DFT results

Within r2SCAN meta-GGA, Rb3MoO4(OH) (space group Cc) is found to have a self-trapped hole (STH) binding energy of 0.88 eV and a separation between the STH level and the top of the valence band of 1.97 eV.
Within r2SCAN+rVV10, the (11-20) surface of Ba3ScTe2Se3 (space group P63/mcm) is found to have a surface energy γ of 0.60 J/m^2.
LiBaSb (space group Pnma) was studied in HSE06 hybrid DFT, where its calculated electronic band gap equals 1.03 eV.
BaLaAl4 (space group P6/mmm) was studied in r2SCAN meta-GGA, where its density ρ equals 3.71 g/cm3, its decomposition energy (negative if stable) equals 29 meV/atom, its E_coh equals 3.78 eV atom⁻¹ and its total density of states (TDOS) at EF equals 0.38 per eV per atom.
When AlOCl (Pmmn) is measured, the volume is 16.71 Å³/atom (diffraction). AlOCl (space group Pmmn) was studied in r2SCAN meta-GGA, where its average volume per atom equals 15.3 Å^3/atom.
Within r2SCAN (on a learned potential's structures, which DFT didn't relax again where its forces were small, with any size correction from that potential's own relaxations), CaLuInO4 (space group Imma) (ion: Ca, by: vacancy, directions: 1) is found to have a migration barrier for vacancy-mediated Ca diffusion of 0.44 eV.
CsIr2P2 (space group I4/mmm) was studied in r2SCAN+rVV10, where its density ρ equals 8.73 g/cm3, its E_coh equals 5.36 eV atom⁻¹ and its total density of states (TDOS) at EF equals 0.22 per eV per atom.
Within rev-vdW-DF2, ThW2O8 (space group I4/m) is found to have a calculated electronic band gap of 4.00 eV.